Calculated properties

crystal; space group; case; functional; remark; result; expt.
hexagonal BaZrO3 (barium zirconium oxide); P63/mmc, no. 194; -; GW (G0W0 from PBEsol); -; theoretical energy band gap 4.7 eV; BaZrO3 (Pm-3m): band gap 5.1 eV (powder, UV-vis diffuse reflectance)
monoclinic HfPtS3Se; Cm, no. 8; -; rVV10; doubtful: it relaxed to a cell whose proportions differ from the given one's by over 8%; formation energy from the elements -1.0 eV per atom; -
ScMo2B4; Immm; -; HSE06; -; theoretical energy band gap 0.0 eV; -
chalcopyrite CuGaS2; I-42d; -3% uniaxial strain along [110], other dimensions held; PBEsol; -; "E_strained − E_unstrained 7.905 meV per atom; uniaxial normal stress (compression negative) -4.699 GPa"; -
trigonal BaLaZn2Sb2; P-3m1, no. 164; -; PBEsol; -; bulk elastic modulus 52 GPa; -
rhombohedral Ti3Ru4Ir; R-3m, no. 166; -; HSE06; -; theoretical energy band gap 0.0 eV; -
tetragonal HgInAlTe4; I-4, no. 82; -; PBEsol; -; Debye temperature ΘD from the average sound velocity 160.2 K; -
tetragonal Zr2RuIn; P4/mmm, no. 123; -; PBEsol; -; lowest optical phonon frequency at Γ (imaginary shown as negative) 80.73 1/cm; -